When C<sub>8</sub>H<sub>8</sub>OS<sub>2</sub> in No. 2 (+1% biaxial strain in the (001) plane) is calculated with r2SCAN+D3(BJ), the V/N is 10 Å³ per atom. Experiment gives unstrained C8H8OS2 (P-1) a volume of 10.56 Å³/atom (123 K, diffraction). When AlScAg<sub>2</sub>STe<sub>3</sub> in No. 1 is calculated with r²SCAN, the V/N is 30 Å³ per atom. When Al<sub>8</sub>MoTi<sub>3</sub> in No. 8 is calculated with PBEsol, the V/N is 15 Å³ per atom. When tetragonal TiCaO<sub>3</sub> (-0.75% uniaxial strain along [001]) is calculated with SCAN, the V/N is 11 Å³ per atom. In experiments on unstrained TiCaO3 (I4/mcm), the volume is 11.76 Å³/atom (298 K, diffraction).